DFT results

Within r2SCAN, InAuO (space group P4_222) is found to have an average volume per atom of 20.7 A^3/atom.

Within PBE, K2RuCl3Br3 (space group R3m) is found to have an average volume per atom of 29.9 A^3/atom.

Al3AsP2 (space group P3m1) was studied in LDA, where its average volume per atom equals 20.8 A^3/atom.

Zn6Bi3As (space group R-3m) was studied in PET-MAD-S 1.6 (machine-learned potential), where its average volume per atom equals 25.3 A^3/atom.

elemental tin (space group Pm-3m) was studied in GFN1-xTB (tight binding), where its average volume per atom equals 24.4 A^3/atom. In experiments on Sn (I41/amd), the volume is 27.05 Å³/atom (diffraction).

Within PET-OMAD-S+D3(BJ) (machine-learned potential), Bi2SbSe3 (space group P3m1) (+1% equibiaxial strain in (0001)) is found to have an average volume per atom of 26.9 A^3/atom.

Within PBE+U, Cs2NaNi3F12 (space group C2/m) is found to have an average volume per atom of 15.7 A^3/atom.

Zr3Co8Al (space group R3m) (-1.2% strain applied along the [0001] axis) was studied in PBE, where its average volume per atom equals 13.3 A^3/atom.

Within PBE, TaMoN2 (space group P-6m2) is found to have an average volume per atom of 10.5 A^3/atom.

alpha-germanium(II) telluride (space group R3m) (P = 6 GPa) was studied in LDA, where its average volume per atom equals 23.2 A^3/atom. Experimentally, GeTe (Fm-3m) at ambient pressure has a volume of 26.81 Å³/atom (diffraction).

Hf2Ta3C5 (space group R-3m) was studied in PBEsol, where its average volume per atom equals 11.5 A^3/atom.

vanadium(III) nitride (space group P6_3/mmc) was studied in GFN1-xTB (tight binding), where its average volume per atom equals 8.0 A^3/atom. In the lab, VN (Fm-3m) shows a volume of 8.79 Å³/atom (diffraction).

ordered In0.75Ga0.25Te (space group I422) was studied in PET-MAD-S 1.6 (machine-learned potential), where its average volume per atom equals 32.1 A^3/atom.

Within PBEsol, HfNi2Si2 (space group I4/mmm) (+3% equibiaxial strain in (100)) is found to have an average volume per atom of 13.6 A^3/atom.

WMo2 (space group P-3m1) was studied in PBEsol, where its average volume per atom equals 15.5 A^3/atom.

anti-rutile dititanium nitride was studied in PBEsol, where its average volume per atom equals 12.0 A^3/atom. As measured, Ti2N (P42/mnm) has a volume of 12.37 Å³/atom (diffraction).

Within PBEsol, α-CsCl (space group Pm-3m) is found to have an average volume per atom of 32.2 A^3/atom. Experiment gives it a volume of 35.04 Å³/atom (diffraction).

Within PET-MAD-S 1.6 (machine-learned potential), Pt2CuAu (space group Fm-3m) is found to have an average volume per atom of 15.2 A^3/atom.

Al5As2Sb3 (space group I-4m2) (+1.5% biaxial strain in the (001) plane) was studied in PBEsol, where its average volume per atom equals 27.0 A^3/atom.

GeSi5 (space group C2/m) was studied in PET-OMat-S (machine-learned potential), where its average volume per atom equals 20.9 A^3/atom.

zinc-blende beryllium monosulfide was studied in PBE, where its average volume per atom equals 14.6 A^3/atom.

Within PET-OMat-S (machine-learned potential), Na5LiS6 (space group Amm2) (-2.25% equibiaxial strain in (001)) is found to have an average volume per atom of 21.3 A^3/atom.

Within MACE-MPA-0 (machine-learned potential), perovskite rubidium trifluoromanganate is found to have an average volume per atom of 16.2 A^3/atom.

Within MACE-MPA-0 (machine-learned potential), LaBiAl2O6 (space group I-42m) (at 1.5 GPa) is found to have an average volume per atom of 11.1 A^3/atom.

MgGdAl2 (space group Pnma) was studied in PBE+U, where its average volume per atom equals 22.0 A^3/atom.

TaNiAl2 (space group I4/mmm) (at 4.5 GPa) was studied in PBEsol, where its average volume per atom equals 14.1 A^3/atom.

KGeI2Br (space group P4/mmm) was studied in AM05, where its average volume per atom equals 37.9 A^3/atom.

Li2CuN (space group P3m1) (+1.5% strain applied along the [11-20] axis) was studied in PET-MAD-S 1.6 (machine-learned potential), where its average volume per atom equals 10.8 A^3/atom.

ZrPtS4 (space group C2/m) was studied in rVV10, where its average volume per atom equals 21.4 A^3/atom.

Within PBEsol, CuRhAl (space group Pmmm) is found to have an average volume per atom of 15.7 A^3/atom.

Within r2SCAN, Nb2TiWO8 (space group Cm) (at 6 GPa) (remark: doubtful: the cells may differ in a second way, such as a distortion that only some of them made, so their differences needn't come from the stated change) is found to have an average volume per atom of 12.2 A^3/atom.

Within PBE, TiAl (space group P-6m2) is found to have an average volume per atom of 16.7 A^3/atom.